DFT results

At the rev-vdW-DF2 level, carbon dioxide-I (P = 1 GPa) shows a V/N of 13.1 Å³ per atom. Experiment gives CO2 (Pa-3) at ambient pressure a volume of 14.82 Å³/atom (150 K, diffraction). At the HSE06 hybrid DFT level, MoPtSe2Te2 in P-3m1, No. 164 (remark: doubtful: it includes the strain energy of another functional's geometry) shows a heat of formation of -0.27 eV/atom. At the PBEsol+DMFT level, FeSi-type chromium monogermanide (P = 9 GPa) shows a largest persistent d-electron local moment in the paramagnet of 0.743 Bohr magnetons, a maximum equal-time d-shell moment of 2.107 Bohr magnetons and a mass enhancement m*/m of 1.765. According to GGA-PBEsol, wurtz-kesterite Ag2FeS4Si (+−+− spin arrangement) has a net spin moment of 0.00 μ_B/atom. According to vdW-DF3-opt2, H4SrTi in R-3m, No. 166 (P = 2 GPa) has a calculated band gap Eg of 0.00 eV. At the MACE-MPA-0 (machine-learned potential) level, CoNi2Pd in P4/mmm, No. 123 shows a heat of formation of 0.02 eV/atom. According to SG4, Al2Ba3In4 in C2/m, No. 12 (keeping the Sr3Al2In4 lattice) has a calculated band gap Eg of 0.00 eV. At the r²SCAN+rVV10 level, Pt4Se10Ta in C2/m, No. 12 shows a V/N of 22.3 Å³ per atom. At the HSE06+D3 level, C2Cl2FNS in P2_12_12_1, No. 19 shows a V/N of 20.9 Å³ per atom. Measurements on C2Cl2FNS (P212121) find a volume of 20.56 Å³/atom (193 K, diffraction). According to r²SCAN+D3(BJ)+SOC, delafossite copper indium oxide in R-3m, No. 166 (sheared by +4.5% between the [1-100] and [11-20] axes) has an electron band mass of 0.51 m₀. According to r2SCAN meta-GGA, Mg2Te5Zn3 in Imm2, No. 44 has a calculated minimum vertical band gap of 2.152 eV. According to r2SCAN meta-GGA, ScPdSn in P-62m (+2% uniaxial strain along [0001]) has an avg. transverse strain εT of -0.698 %. At the PET-OMat-S (machine-learned potential) level, AuFeHfSi2 in I-4m2, No. 119 shows a heat of formation of -0.34 eV/atom. According to HSE06 hybrid DFT, TaHf7 in I4/mmm (on the lattice of TaNb7) has a D(E) averaged from about 0.2 eV below to about 0.2 eV above EF of 1.096 states/eV per atom. According to GGA-PBEsol, AgAuNiPd3 in P-6m2, No. 187 has a D(E) averaged from about 0.2 eV below to about 0.2 eV above EF of 1.482 states/eV per atom, an electron spin polarization in an energy window around EF of -58.25 % and a largest local magnetic moment (spin contribution) of 0.674 Bohr magnetons. According to GGA-PBEsol, Ga2Ni2PdRh in P4mm, No. 99 has a D(E) averaged from about 0.2 eV below to about 0.2 eV above EF of 0.748 states/eV per atom. At the GGA-PBEsol level, Al3Ba2GaO8 in P3, No. 143 shows a heat of formation of -2.87 eV/atom. At the r²SCAN-L level, CoS2Ti6 in P-62m, No. 189 shows a D(E) averaged from about 0.2 eV below to about 0.2 eV above EF of 0.656 states/eV per atom. According to HSE06 hybrid DFT, Ca2Ru3O8 in C2/m (remark: doubtful: the cell isn't fully relaxed) has a largest local magnetic moment (spin contribution) of 1.328 Bohr magnetons. According to r2SCAN meta-GGA, Ba3HfZr2P6 in C2/m has a D(E) averaged from about 0.4 eV below to about 0.4 eV above EF of 0.158 states/eV per atom, an arithmetic mean of the Voigt and Reuss shear moduli of 47.56 GPa, a Young's modulus (Voigt–Reuss–Hill average) of 118.0 GPa, a Poisson's ratio νH in the Hill approximation of 0.240, a speed of sound (longitudinal, polycrystalline) of 5.104 km s⁻¹ and a shear sound speed (polycrystalline) of 2.985 km s⁻¹. At the PBEsol+SOC level, Ni3Mg in I4/mmm shows a calculated band gap Eg of 0.00 eV. According to HSE06+BSE, BaO7Ti2Zr in C2, No. 5 has a lowest direct exciton binding energy of 1.102 eV, a lowest bright exciton energy of 4.616 eV and a refractive index at 589 nm including excitonic effects of 2.142. At the GGA-PBEsol level, B2 magnesium oxide (P = 8 GPa) shows a V/N of 8.7 Å³ per atom. Experimentally, MgO (Fm-3m) at ambient pressure has a volume of 9.35 Å³/atom (300 K, diffraction). At the r2SCAN meta-GGA level, Ag5Li3 in P4/mmm, No. 123 (-0.5% (110) biaxial strain) shows a calculated band gap Eg of 0.00 eV. At the HSE06 hybrid DFT level, Ti2CdI4 in C2/m (+0.8% biaxial strain in the (001) plane) shows a calculated minimum vertical band gap of 0.300 eV. At the GGA-PBEsol level, Al3Co2Pt in P3m1, No. 156 shows a ρ of 7.965 g cm⁻³, a mean nearest-neighbor separation of 2.531 Å, a cell length a of 2.754 Å, a cell parameter along the c axis of 12.50 Å and an avg. NN distance at the Pt site (12 neighbors) of 2.691 Å. At the GGA-PBEsol level, C3GaNb4 in P6_3/mmc, No. 194 (+0.8% (0001) biaxial strain) shows a V/N of 12.7 Å³ per atom. According to LAK, Sn3Si3C4Ge2 in Cm (+1.6% biaxial strain in the (001) plane, other dimensions held) has a calculated band gap Eg of 0.00 eV. At the r2SCAN meta-GGA level, Ca2AgPd3Al4 in P-4m2 shows a calculated band gap Eg of 0.00 eV. At the r²SCAN+D4 level, Ga2Te2ClBr in P-1 (P-1 order with 50% unlike pairs) shows a V/N of 32.3 Å³ per atom. According to HSE06 hybrid DFT, GaY3N4 in Imm2 has a calculated minimum vertical band gap of 1.484 eV. According to MS1, NaFeF6 in R-3 has a net spin moment of 0.38 μ_B/atom.